DFT results

Experiment gives V2O3 (R-3c) a volume of 9.86 Å³/atom (diffraction).
Q: What does GGA-PBEsol give for vanadium oxide (V2O3) (space group R-3)?
A: The atomic volume is 9.7 Å^3/atom.

Q: What does optB88-vdW give for Cl substituting for S (site 3 of 3) in HfZrS3Te (space group P-3m1) (1 in 18) (remark: doubtful: it includes the strain energy of another functional's geometry)?
A: The substitution energy is -0.10 eV.

Task: estimate the HSE result for the (101) surface of RhAuIn4 (space group P4/mmm) (3.7 Å film) (remark: doubtful: it includes the strain energy of another functional's geometry).
Answer: E_surf 0.72 J/m^2

Task: estimate the r²SCAN result for Cs substituting for K (site 2 of 3) in RbK3Au2P2 (space group Pm) (1 in 12).
Answer: substitution energy 0.11 eV

Task: estimate the r²SCAN result for the (10-10) surface of Sc2Mn3Ge (space group P63/mmc) (4.2 Å film).
Answer: net spin moment 1.19 Bohr magnetons per atom

Task: estimate the SCAN result for lanthanum indium gallium oxide (La2InGaO6) (space group P21/c) (remark: doubtful: it includes the strain energy of another functional's geometry).
Answer: enthalpy of formation -2.94 eV atom⁻¹

Q: What does optPBE-vdW give for a Sb-on-vanadium substitution (Sb_V) in titanium vanadium oxide (TiVO4) (space group Pca21) (substituted fraction x = 1/8)?
A: The net spin magnetisation per cell is 8 μB and the highest spin magnetic moment among all atomic sites is 1.546 μB.

Task: estimate the r2SCAN+rVV10 result for the (10-10) surface plane of sodium lutetium oxide (NaLuO2) (space group R-3m) (3.8 Å slab).
Answer: ionization potential (IP) 3.40 eV

Task: estimate the GGA-PBEsol result for the (10-10) surface plane of Pt-Pd-Sn compound Pt2PdSn6 (space group P-3m1) (11.8 Å slab).
Answer: E_surf 0.86 J/m^2

Q: What does PBEsol+D3(BJ) give for the (11-20) surface plane of cesium strontium bromide (CsSrBr3) (space group R3c) (8.4 Å slab)?
A: The electron affinity χ is 1.78 eV.

Task: estimate the GGA-PBEsol result for the Mg-Cd-Sc-Ag compound Mg3CdSc6Ag2 (space group I4mm).
Answer: density of states N(E) averaged over approximately E_F ± 0.4 eV 1.050 states/eV per atom, modulus of rigidity (Hill average) 33.12 GPa, VRH Young's modulus 84.78 GPa, highest Γ-point phonon frequency of the simulation cell 264.1 cm^-1, Mg2Sc3Ag–Cd2Sc3Ag mixing energy (P4/mmm endmembers as reference) -3.044 meV per atom and Poisson's ratio from the Hill-averaged bulk and shear moduli 0.280

Q: What does r²SCAN give for the (11-20) surface plane of lanthanum gallium silicide (LaGa2Si2) (space group P-3m1) (12.8 Å slab)?
A: The avg. NN distance r_NN is 2.607 Å, the slab thickness between the outermost nuclei is 10.88 Å and the minimum nearest-neighbour distance is 2.449 Å.

Task: estimate the HSE12s+SOC result for the (100) surface plane of palladium zirconium antimonide (PdZrSb2) (space group P4/nmm) (8.5 Å slab) (remark: doubtful: it includes the strain energy of another functional's geometry).
Answer: E_surf 1.09 J/m^2

Q: What does r²SCAN give for Ti2MnSe6 (space group C2/m) (remark: doubtful: it includes the strain energy of another functional's geometry)?
A: The enthalpy of formation is -1.08 eV atom⁻¹.

Task: estimate the BLYP result for the (0001) surface of hexagonal LaH3O3 (space group P63/m) (3.8 Å film).
Answer: ionization potential (IP) 5.68 eV

Q: What does HSE give for the (11-20) surface plane of titanium niobium molybdenum carbide (Ti2NbMoC4) (space group R-3m) (4.6 Å slab) (remark: doubtful: it includes the strain energy of another functional's geometry)?
A: The E_surf is 3.56 J/m^2.

Task: estimate the BEEF-vdW result for the (11-20) surface plane of scandium indium selenide (Sc2InSe) (space group P63/mmc) (3.6 Å slab) (remark: doubtful: it includes the strain energy of another functional's geometry).
Answer: E_surf 0.93 J/m^2

Q: What does HSE give for the Ta-Ti-Ru compound TaTiRu6 (space group Pmm2)?
A: The calculated band gap is 0.00 eV.

Task: estimate the GGA-PBEsol result for a Zr-on-Y substitution (Zr_Y) in Mg-La-Y compound Mg5La2Y (space group C2/m) (substituted fraction x = 1/4).
Answer: substitution energy 0.69 eV

Q: What does r²SCAN give for a Cd-on-Au substitution (Cd_Au) in Y-Au-Al compound YAuAl (space group Pnma) (substituted fraction x = 1/8)?
A: The lattice constant a is 7.215 Å, the b is 4.485 Å, the cell length c is 7.784 Å, the average nearest-neighbor distance at the 4-coordinate dopant site is 2.753 Å and the change in average atomic volume is 1.200 %.

Q: What does HSE give for the (100) surface plane of indium bismuth telluride (InBi3Te4) (space group I4/mmm) (9.6 Å slab)?
A: The density of states N(E) averaged over approximately E_F ± 0.2 eV is 0.380 states/eV per atom.

Task: estimate the rev-vdW-DF2 result for the (010) surface plane of scandium titanium ruthenium silicide (Sc2TiRu3Si3) (space group Amm2) (11.6 Å slab).
Answer: calculated band gap 0.00 eV

Q: What does r²SCAN give for a neutral vacant Ca site (Va_Ca) in calcium ruthenium cobalt silicide (CaRuCoSi2) (space group I-4m2) (25-site supercell)?
A: The density of states N(E) averaged over approximately E_F ± 0.4 eV is 0.468 states/eV per atom.

Q: What does PET-OMAD-S (machine-learned potential) give for YTi2S4I (space group P4/mmm) (remark: without LO-TO splitting)?
A: The highest-frequency Γ mode without LO–TO splitting is 383 cm^-1.

Task: estimate the HISS result for a Ge-on-Si substitution (Ge_Si) in manganese nickel silicide (Mn2Ni3Si) (space group P63/mmc) (substituted fraction x = 1/6).
Answer: density of states N(E) averaged over approximately E_F ± 0.4 eV 0.285 states/eV per atom, spin polarization near the Fermi level 6.97 %, net spin magnetisation per cell 55.98 μB and highest spin magnetic moment among all atomic sites 4.251 μB

Q: What does GGA-PBEsol give for a neutral Sr interstitial in SrCa3Zn (space group Cm) (30-atom cell)?
A: The density of states N(E) averaged over approximately E_F ± 0.4 eV is 1.139 states/eV per atom.

Q: What does HSE give for Cd5S2Se3 (space group C2)?
A: The lattice constant a is 13.49 Å, the b is 6.041 Å, the cell length c is 9.545 Å, the crystal density is 5.206 g cm⁻³, the avg. NN distance r_NN is 2.584 Å and the lattice parameter β (conventional cell) is 135.0 degrees.

Task: estimate the LDA result for a nanosheet of Mo2S3Te (space group Pmc21) (N = 2 layers) (remark: doubtful).
Answer: electron affinity χ 5.59 eV

Task: estimate the r2SCAN+rVV10 result for Mo2VSe2Te4 (space group P3m1).
Answer: highest spin magnetic moment among all atomic sites 1.263 μB

Q: What does r²SCAN give for a neutral Te vacancy (site 3 of 4) in CdHg3Te4 (space group R3m) (32-atom cell)?
A: The average outward relaxation of the first-neighbor shell around the defect is -0.539 Å and the maximum change in position of a host atom is 1.233 Å.

Q: What does GGA-PBEsol give for a Cu-on-Pt substitution (Cu_Pt) in Pt-Ag compound PtAg3 (space group Pm-3m) (substituted fraction x = 1/8)?
A: The density of states N(E) averaged over approximately E_F ± 0.4 eV is 0.307 states/eV per atom.

Task: estimate the HSE result for the Y-Ag-Mg-Ga compound Y2Ag2MgGa2 (space group C2/m).
Answer: atomic volume 21.4 Å^3/atom